DFT results

r2SCAN predicts that monoclinic La3YIn4S12 (Pm) has an average electronic part of the relative permittivity of 7.345 and a n_avg (long-wavelength limit, mean over directions) of 2.710.

SG4 predicts that Zr4AlC2As (P-6m2) has a volume per atom of 16.5 Å^3/atom.

PBEsol+DMFT predicts that tetragonal Hf2ZrRh (P4/mmm) has a maximum long-time d-shell magnetic moment in the paramagnetic phase of 0.067 μB, an instantaneous d-shell moment (maximum over sites) of 1.231 μB and an effective mass enhancement of 1.026.

LDA predicts that tetragonal Zr4Ta3TiGe4 (I-42m) has a DOS within ~0.4 eV of EF of 0.530 states/eV per atom.

MACE-MPA-0 (machine-learned potential) predicts that Ta4CuGa (I422) has a K0 of 184 GPa.

r2SCAN predicts that rhombohedral Mg2Hg3OTe4 (R3m) (remark: without LO-TO splitting) has a highest Γ-point phonon frequency of 398 cm⁻¹.

HSE06 gives tetragonal YCo2B2 (I4/mmm) a computed bandgap of 0.00 eV.

TPSS predicts that orthorhombic Ta3Al5 (Pmmm) has a DOS within ~0.2 eV of EF of 0.490 states/eV per atom.

AM05 gives tetragonal BaLa2Cu (P4mm) (in the BaLa2Ag lattice) a DOS within ~0.2 eV of EF of 1.320 states/eV per atom and an average Fermi velocity of 2.714 10⁵ m/s.

r2SCAN gives rhombohedral Ba2SrH3O3Br3 (R3) (+2% [11-20] uniaxial strain, lateral dimensions fixed) a mean NN distance of 1.846 Å, a minimum first-shell distance around O of 0.967 Å and a longest O–neighbour distance in the first coordination sphere of 0.967 Å.

PET-OMat-S (machine-learned potential) gives hexagonal SrIrAs (P6_3/mmc) (remark: without LO-TO splitting) a highest Γ-point phonon frequency of 238 cm⁻¹.

HSE06+D3 gives trigonal Mg2Al2S3Te2 (P-3m1) an a of 3.929 Å, a lattice parameter c of 16.12 Å, a D_calc of 3.499 g cm⁻³, a mean NN distance of 2.419 Å, a minimum first-shell distance around Te of 2.616 Å and a longest Te–neighbour distance in the first coordination sphere of 2.616 Å.

r2SCAN predicts that rhombohedral RbBaSrO6I (R3) (remark: without LO-TO splitting) has a highest Γ-point phonon frequency of 695 cm⁻¹.

MS1 predicts that orthorhombic Au3Cu5 (Cmmm) has a DOS within ~0.4 eV of EF of 0.274 states/eV per atom.

r²SCAN+D3(BJ) gives trigonal ordered Ga0.5Al0.5Te0.5S0.5 (P3m1) (remark: doubtful) a hole effective mass mh* harmonically averaged over directions of 0.262 m0.

GW (G₀W₀@r²SCAN) predicts that monoclinic Ba2BiNbO6 (C2/m) (uniaxial strain ε = +1.6% along [001]) has a computed bandgap of 2.93 eV. Experiment gives Ba2BiNbO6 (double perovskite, R-3) a band gap of 2.8 eV (film, 300 K, UV-vis-NIR absorption).